Formula, Space group, System, Theory, Remark, Result, measured
Lu₂PbCl₂, R3̄m, "two-dimensional crystal, 1-layer slab", PET-OMAD-S (machine-learned potential), doubtful: it includes the strain energy of another functional's geometry, heat of formation -1.27 eV/atom, -
TiTaO₄, -, "(010)-cut slab, film thickness ~11 Å, plane indexed on the ordered lattice, S replacing the outermost O atoms", HSE, -, max. atomic spin moment m_s 0.727 μB, -
Y₂PtPd₃In₂, P3m1, "substitutional Pb impurity at the In site (next to 6 Pd), 1 out of 8", r²SCAN, -, lattice parameter a 4.582 Å; c lattice constant 8.949 Å; average distance from the impurity site to the 6 nearest atoms 2.795 Å; ΔV/V (per-atom volumes) 0.406 %, -
strontium stannate, Imma, "substitutional Ir impurity at the Sr site, 1 out of 8", r²SCAN, -, lattice parameter a 5.733 Å; lattice parameter b 8.016 Å; c lattice constant 5.725 Å; average distance from the impurity site to the 5 nearest atoms 2.369 Å; ΔV/V (per-atom volumes) -0.818 %, -
Ti₃PN, Cmcm, -, PET-MAD-S 1.6 (machine-learned potential), -, atomic volume 12.6 A^3/atom, -
wolframite-type ferric vanadate, P2/c, -, PET-OMat-S (machine-learned potential), not the ground state; without LO-TO splitting, highest-frequency Γ mode without LO–TO splitting 768 cm⁻¹, -
ordered CdS₀.₁₂₅Te₀.₈₇₅, Amm2, "neutral S on the Te site (site 2 of 4), 32-atom supercell, referenced to the pure elements", PET-OMAD-S (machine-learned potential), -, defect formation energy -0.14 eV, -
(100) Ti₂Co₂Al surface, P4/mbm, t_film = 6.8 Å, MACE-MPA-0 (machine-learned potential), -, surface energy γ 2.16 J m-2, -
ordered Hf₀.₇₅Zr₀.₂₅O₂, Amm2, "neutral O monovacancy (site 1 of 6), cell size N_atoms = 24", GW (G0W0 from PBEsol), -, calculated largest gap near E_F 2.769 eV; calculated energy gap between occupied and unoccupied states 2.416 eV, -
(101) NaAlPo₂ surface, I4/mcm, t_film = 10.7 Å, r²SCAN, -, surface energy γ 0.36 J m-2, -
IrZn2Ge, P63/mmc, "(0001) surface, 16.4 Å film", r²SCAN, -, surface energy γ 1.16 J m-2, -
Zr₇CrN₈, R3̄m, "neutral Cr on the Zr site (site 1 of 4), cell size N_atoms = 48", r²SCAN, -, average outward displacement of the defect's nearest neighbors -0.093 Å; largest atomic shift in the host crystal 0.095 Å, -
Zr2N2S, P-3m1, -, r²SCAN, -, lattice parameter a 3.618 Å; c lattice constant 6.439 Å; mass per unit volume 5.518 g/cc; average nearest-neighbour interatomic distance 2.275 Å; average nearest-neighbor distance around S (CN = 18) 3.198 Å, "a = 3.605, c = 6.412 Å (diffraction)"
(001) Co₃Si surface, Cmcm, t_film = 10.9 Å, GGA-PBEsol, -, surface energy γ 2.87 J m-2, -
Hg2Zn3SeS2Te2, Cm, -, HSE, -, mass per unit volume 6.285 g/cc; average nearest-neighbour interatomic distance 2.470 Å; lattice parameter a 13.95 Å; lattice parameter b 4.203 Å; c lattice constant 10.35 Å; conventional unit-cell parameter β 119.9 °, -
NiAs-type magnesium selenide, P6₃/mmc, -, DD-RSH-CAM, -, calculated largest gap near E_F 3.696 eV; calculated energy gap between occupied and unoccupied states 3.696 eV, "MgSe (zinc blende, F-43m): band gap 4.05 eV (300 K)"